First-principles data

Compound, Space group, System, lab value, Method, Remark, Calculated band gap [eV]
hexagonal ZnCuAs, "P6₃mc, no. 186", -, -, HSEsol, doubtful, 0.26
trigonal La₃GeTe₂, "P3̄m1, no. 164", -, -, HISS+SOC, -, 0.00
orthorhombic Al₂LuN₃, "Imm2, no. 44", -, -, HSE, -, 3.29
Ca2SnO4, Pbam, -1.5% biaxial strain in the (001) plane, unstrained Ca2SnO4 (Pbam): band gap 5.05 eV, GGA-PBEsol, -, 2.90
CaLaAgGa, F-43m, on the lattice of CaLaCuGa, -, rSCAN, -, 0.00
monoclinic Ga₃In₃Sb₂P₄, "Cm, no. 8", (001)-plane biaxial strain: -1.6%, -, r²SCAN, -, 0.40
monoclinic CdLi₂SiS₃Te, "Cm, no. 8", -, -, HSE, -, 2.62
HfSiC2, P63mc, at 5 GPa, -, HSE, -, 1.74
orthorhombic GaTi₂Ge₃, "Amm2, no. 38", (001)-plane biaxial strain: +1.6%, -, HSEsol, -, 0.00
Ba2ZnO3, Immm, on the lattice of Sr2ZnO3, -, mBJ, -, 1.88
tetragonal LiO, "P4₂/mnm, no. 136", under uniaxial strain of -1.6% in the [100] direction, "unstrained LiO (P63/mmc): optical gap 3.0 eV (powder, 295 K, UV/Vis diffuse reflectance)", DD-RSH-CAM, -, 9.03
tetragonal Ga₂In₅N₇, "I4̄m2, no. 119", -, -, HSE, -, 0.95
rhombohedral InMn₂SbO₆, "R3, no. 146", -, -, DFT-LDA, not the ground state, 0.00
monoclinic SnRhCo₂Y₂, "C2/m, no. 12", cell parameters taken from Y₂Co₂RhGe, -, HSE, -, 0.00
tetragonal AlBAs₂, "P4̄m2, no. 115", -, -, r²SCAN0, -, 2.08
trigonal K₂H₂IBr₃, "P3m1, no. 156", -, -, HSE, -, 5.07
trigonal Sn₂AgPd₂, "P3̄m1, no. 164", -, -, DFT-LDA, -, 0.00
rhombohedral HgMgS₂, "R3̄m, no. 166", pressurized to 6 GPa, -, r²SCAN, -, 1.41
monoclinic AgBS₂, "C2/c, no. 15", "-3% equibiaxial strain in (001), other strain components zero", -, HSE06+D3, -, 2.57
orthorhombic Hf₂N₂Se, "Immm, no. 71", -, -, HSE12, -, 3.24
NOClF4, I4cm, at 3 GPa, -, SCAN+rVV10, -, 2.47
tetragonal In₂AuPd₅, "I4/mmm, no. 139", -, -, optB88-vdW, -, 0.00
trigonal Sn₂ZrS₄Se₂, "P3m1, no. 156", pressurized to 3 GPa, -, rVV10, -, 0.40
In2Al2PSb3, R3m, -1% biaxial strain in the (0001) plane, -, HSE, -, 0.00
Zr2SiGeO8, I-4m2, "+2% biaxial strain in the (110) plane, other dimensions held", -, r²SCANh, -, 5.88
YPd2Sn, Fm-3m, at 10 GPa, "YPd2Sn (D0_3 (BiF3 type), Fm-3m) at ambient pressure: band gap 0 eV (a metal, no gap)", HSEsol, -, 0.00
monoclinic SnPbS₃, "C2/m, no. 12", cell parameters taken from BaSnS₃, "unstrained SnPbS3 (orthorhombic, Pnma): band gap 1.05 eV", HSEsol, -, 1.17
rock-salt BaO, Fm-3m, -, "band gap 3.98 eV (NaCl structure, 2 K, direct, at X)", MN15-L, -, 2.00
tetragonal GeS₂, "I4₁/amd, no. 141", -, GeS2 (phase not stated): band gap 3.4 eV, HISS, -, 2.12
rhombohedral ScKC₂O₆, "R3̄, no. 148", -, -, HSE12s, -, 6.31
V3Mo2Rh, P4/mmm, on the lattice of Ta3Mo2Rh, -, HSEsol+SOC, -, 0.00
tetragonal TiHgCu₂Te₄, "I4̄2m, no. 121", -, -, HSE, -, 0.70